DFT results

- baddeleyite-type TaNO, -0.8% biaxial strain in the (010) plane: GGA-PBEsol volume 10 Å³ per atom; vs experimental value: unstrained TaNO (P21/c): volume 10.76 Å³/atom (diffraction)
- MoSi2-type Ti$_{2}$Pd, -2.25% uniaxial strain along [100]: r²SCAN volume 16 Å³ per atom; vs experimental value: unstrained Ti2Pd (I4/mmm): volume 16.00 Å³/atom (diffraction)